Computed values

According to GGA-PBE, VFe2Sn (I4/mmm) has a volume of 13.7 Å³ per atom. Experiment gives VFe2Sn (Fm-3m) a volume of 13.23 Å³/atom (diffraction). At the PET-OMat-S (machine-learned potential) level, AlVScAs (Pm) shows a volume of 17.0 Å³ per atom. According to GGA-PBEsol, ScF3 (scandium fluoride) (P-3m1) (under 12 GPa pressure) has a lowest optical phonon at the zone centre (negative if imaginary) of 185.9 cm⁻¹, a mean electronic relative permittivity of 2.885, a long-wavelength refractive index (mean over directions) of 1.699 and a birefringence (extraordinary less ordinary index) of 0.035. In experiments on ScF3 (Pm-3m) at ambient pressure, the refractive index is 1.4 (single crystal, refractometry at 589 nm). At the r²SCAN+D3(BJ)-ATM level, Cu3VO4 (copper(I) vanadate) (I-42m) (remark: doubtful: it includes the strain energy of another functional's geometry) shows an energy of formation of -1.34 eV per atom.